Ca2ClCuO2 in R-3m, rhombohedral / M06 / calculated band gap E_g: 5.29 eV
Cd3Zn3S4Se2 in P3m1 / HSEsol / calculated band gap E_g: 2.09 eV
Cd2SSe2TeZn2 in P1, triclinic / HSE / calculated band gap E_g: 1.81 eV
Bi2Cr3 in R-3m, rhombohedral / r²SCAN / calculated band gap E_g: 0.00 eV
Ag4S2SeSn2Te3 in P1, triclinic / HISS / calculated band gap E_g: 1.11 eV
Cs2PdClBr3 in Amm2 / r²SCAN / calculated band gap E_g: 1.73 eV
AgBaPdSr in Amm2, orthorhombic, (001)-plane biaxial strain: +2%, cell clamped out of plane / vdW-DF-cx / calculated band gap E_g: 0.00 eV
CaGe2Rh2 in I4/mmm, tetragonal / r²SCAN / calculated band gap E_g: 0.00 eV
3R-CuLaO2 / SCAN+rVV10 / calculated band gap E_g: 2.81 eV
NBT (NaBiTi2O6) in Imm2, orthorhombic / sX-LDA / calculated band gap E_g: 3.65 eV; vs expt.: Na0.5Bi0.5TiO3 (alloy, R3c): optical gap = 3.03 eV (ceramic, direct-gap Tauc plot, UV-visible Tauc plot)
Ga3P3Se2Te4 in P-1, triclinic / HSE / calculated band gap E_g: 0.00 eV
Ag4Au2NbS8Ta in P-4m2, tetragonal, (001) biaxial strain, ε = -1% / RS-DDH / calculated band gap E_g: 2.62 eV
STeW in R3m, rhombohedral, (0001) biaxial strain, ε = -1.5% / DFT-LDA / calculated band gap E_g: 0.64 eV
AuO8RbSe2 in P-1, triclinic / r²SCAN / calculated band gap E_g: 2.34 eV
Ag4S5Se3Si2Zn2 in P1, triclinic / evGW@r2SCAN / calculated band gap E_g: 2.86 eV
delafossite CuO2Sc in R-3m, rhombohedral, uniaxial ε_[1-100] = -2.4%, ε_⊥ = 0 / HSE / calculated band gap E_g: 3.52 eV; vs expt.: unstrained CuO2Sc (3-layer polytype, R-3m): optical gap = 3.88 eV (powder, UV-vis absorption spectra)
strontium indium sulfide (SrIn2S4) in I422, tetragonal / HSE / calculated band gap E_g: 3.24 eV
MgZn4Se2Te3 in R3m / HSE12 / calculated band gap E_g: 1.87 eV
Ba2Cl6RbTl in R3, rhombohedral / DD-RSH-CAM+SOC / calculated band gap E_g: 7.12 eV
Al4Hg3InZn4 in I4mm, tetragonal / HSEsol+SOC / calculated band gap E_g: 0.00 eV
Al2HfMgO6 in R3, rhombohedral / r2SCAN+D3(BJ)-ATM / calculated band gap E_g: 5.86 eV
AgCNO in P21/m, monoclinic, under uniaxial strain of -1.5% in the [100] direction / HSE06+D3 / calculated band gap E_g: 4.46 eV
CaMgTe2 in R-3m, rhombohedral, (0001) biaxial strain, ε = -1.2% / HSE / calculated band gap E_g: 2.35 eV
C3Ge2 in C2/m, monoclinic, keeping the Si2C3 lattice / HSE (remark: doubtful: two programs disagree under PBEsol) / calculated band gap E_g: 1.20 eV